Crystal; Symmetry; Case; Theory; Calculated smallest direct gap [eV]; observed
monoclinic InSe; -; -; GW (G0W0@PBE); 1.502; InSe (rhombohedral, R3m): smallest direct gap 1.35 eV
α-CsCl; Pm-3m; -0.75% biaxial strain in the (001) plane; GW (G0W0@LDA); 7.864; unstrained CsCl (Pm-3m): band gap 8.3 eV
CsAgO; No. 139; (001)-plane biaxial strain: -1%; GGA-PBE; 1.513; -
Sr2SiCO6; R32; +3% biaxial strain in the (0001) plane, other dimensions held; AM05; 3.182; -
Mg2SO; No. 123; -; HSE06@PBE; 4.621; -
monoclinic HfO2; P21/c; +2.4% biaxial strain in the (001) plane; GGA-PBEsol; 3.973; unstrained HfO2 (monoclinic, P21/c): smallest direct gap 5.61 eV (powder, 300 K, diffuse reflectance)
rhombohedral BaTiO3; R3m; -3.6% uniaxial strain along [1-100]; GW (G0W0@PBE); 4.659; unstrained BaTiO3 (tetragonal, P4mm): smallest direct gap 3.05 eV (single crystal, 298 K, from k^2 extrapolation, optical absorption edge)
Rb5Cl4I; No. 123; P = 1.5 GPa; GGA-PBE; 4.154; -